First-principles data

1. orthorhombic ordered InSb0.5As0.5 (P212121, #19): DFT-HSE06 calculated smallest valence-to-conduction band separation at the same k-point 0.66 eV, calculated E_gap with SO coupling 0.52 eV [lab value: InSb0.5As0.5 (alloy, zinc blende, F-43m): band gap = 0.11 eV (film, 5 K, magneto-infrared transmission)]
2. tetragonal GaKGe4Se10 (I-4, #82): DFT-HSE06 calculated smallest valence-to-conduction band separation at the same k-point 2.87 eV, calculated E_gap with SO coupling 2.63 eV
3. chalcopyrite-type LiPN2: DFT-HSE06 calculated smallest valence-to-conduction band separation at the same k-point 6.05 eV
4. tetragonal CdAg2GeSe4 (I-4, #82): DFT-HSE06 calculated smallest valence-to-conduction band separation at the same k-point 1.16 eV, calculated E_gap with SO coupling 1.08 eV
5. rhombohedral ReSi3P3 (R3m, #160): DFT-HSE06 calculated smallest valence-to-conduction band separation at the same k-point 0.90 eV, calculated E_gap with SO coupling 0.47 eV
6. orthorhombic AgLa4NaO8 (Cmmm, #65), spin polarization neglected: DFT-r2SCAN calculated smallest valence-to-conduction band separation at the same k-point 1.73 eV
7. rhombohedral ZrY3O6 (R-3, #148): DFT-HSE06 calculated smallest valence-to-conduction band separation at the same k-point 1.08 eV
8. KAsS2 (R-3): DFT-HSE06 calculated smallest valence-to-conduction band separation at the same k-point 2.67 eV
9. hexagonal Cs2O (P63/mmc, #194): HSE06+D3 calculated smallest valence-to-conduction band separation at the same k-point 2.95 eV, calculated E_gap with SO coupling 2.33 eV, density ρ 5.23 g/cm³, E_compound − E_competing phases 93 meV per atom [lab value: Cs2O (R-3m): smallest direct gap = 2.2 eV (powder, 4.2 K, optical absorption), band gap = 2.0 eV, density = 4.68 g/cm³]
10. Ca2NiCl2 (P-3m1): r²SCAN+rVV10 calculated smallest valence-to-conduction band separation at the same k-point 0.16 eV
11. monoclinic Be2La2O5 (C2/c, #15): DFT-HSE06 calculated smallest valence-to-conduction band separation at the same k-point 5.70 eV
12. monoclinic W3Te2Se4 (C2/c, #15): DFT-HSE06 calculated smallest valence-to-conduction band separation at the same k-point 1.66 eV, calculated E_gap with SO coupling 1.26 eV
13. trigonal C17H23 (P-3, #147): DFT-HSE06 calculated smallest valence-to-conduction band separation at the same k-point 3.10 eV
14. CdSiSb2 (I-42d): DFT-HSE06 calculated smallest valence-to-conduction band separation at the same k-point 0.84 eV, calculated E_gap with SO coupling 0.69 eV
15. monoclinic SnInLaCaO6 (Pc, #7): DFT-HSE06 calculated smallest valence-to-conduction band separation at the same k-point 4.29 eV
16. tetragonal Ti2SrBaO6 (P4/mmm, #123): DFT-HSE06 calculated smallest valence-to-conduction band separation at the same k-point 3.52 eV, calculated E_gap with SO coupling 3.29 eV, density ρ 5.68 g/cm³, E_compound − E_competing phases 6 meV per atom [lab value: Ba0.5Sr0.5TiO3 (alloy, Pm-3m): optical gap = 3.96 eV (film); Ti2SrBaO6 (alloy, Pm-3m): smallest direct gap = 3.96 eV (film, optical transmittance)]
17. triclinic Al7GdAg23KF48 (P1, #1): DFT-HSE06 calculated smallest valence-to-conduction band separation at the same k-point 3.31 eV
18. monoclinic Mg3CuYS5 (C2/m, #12): DFT-HSE06 calculated smallest valence-to-conduction band separation at the same k-point 2.79 eV
19. tetragonal Be4Sb2Te3 (I41/amd, #141): DFT-HSE06 calculated smallest valence-to-conduction band separation at the same k-point 1.68 eV, calculated E_gap with SO coupling 1.35 eV
20. monoclinic ZnCu4Si2S7 (Cc, #9): DFT-HSE06 calculated smallest valence-to-conduction band separation at the same k-point 1.59 eV, density ρ 3.92 g/cm³, E_compound − E_competing phases 19 meV per atom
21. LaBiO3 (P-43m): r²SCAN+U calculated smallest valence-to-conduction band separation at the same k-point 3.13 eV
22. tetragonal HfThO4 (I41/a, #88): DFT-HSE06 calculated smallest valence-to-conduction band separation at the same k-point 6.65 eV, calculated E_gap with SO coupling 6.49 eV
23. monoclinic CrHo2O6 (C2/c, #15): DFT-HSE06 (remark: 4f levels left out) calculated smallest valence-to-conduction band separation at the same k-point 3.05 eV
24. orthorhombic CuGe2N3 (Cmc21, #36): DFT-HSE06 calculated smallest valence-to-conduction band separation at the same k-point 1.70 eV, calculated E_gap with SO coupling 1.48 eV
25. PtS2 (R-3m): HSE06+D3 calculated smallest valence-to-conduction band separation at the same k-point 1.91 eV, calculated E_gap with SO coupling 1.49 eV, density ρ 7.69 g/cm³, E_compound − E_competing phases 29 meV per atom [lab value: PtS2 (P-3m1): band gap = 0.95 eV (layer-type structure); PtS2 (hexagonal, P-3m1): density = 7.66 g/cm³ (powder)]
26. monoclinic LiSn2O6H3 (Cm, #8): DFT-HSE06 calculated smallest valence-to-conduction band separation at the same k-point 4.95 eV
27. orthorhombic VSc2O5 (Cmc21, #36): r²SCAN+rVV10 calculated smallest valence-to-conduction band separation at the same k-point 0.69 eV
28. triclinic TiCu2SrO4 (P-1, #2): DFT-HSE06 calculated smallest valence-to-conduction band separation at the same k-point 3.13 eV, calculated E_gap with SO coupling 2.79 eV, density ρ 4.80 g/cm³, E_compound − E_competing phases 99 meV per atom
29. rhombohedral AlBe2AgO4 (R-3m, #166): DFT-HSE06 calculated smallest valence-to-conduction band separation at the same k-point 4.00 eV, calculated E_gap with SO coupling 3.47 eV, density ρ 5.10 g/cm³, E_compound − E_competing phases 24 meV per atom
30. orthorhombic Cd6ZnS7HCl (Pmn21, #31): DFT-HSE06 calculated smallest valence-to-conduction band separation at the same k-point 2.40 eV, calculated E_gap with SO coupling 2.39 eV
31. monoclinic V2PbCaO8 (C2/m, #12): r²SCAN+U calculated smallest valence-to-conduction band separation at the same k-point 2.89 eV
32. ZrRuTe (F-43m): DFT-HSE06 calculated smallest valence-to-conduction band separation at the same k-point 1.75 eV, calculated E_gap with SO coupling 1.70 eV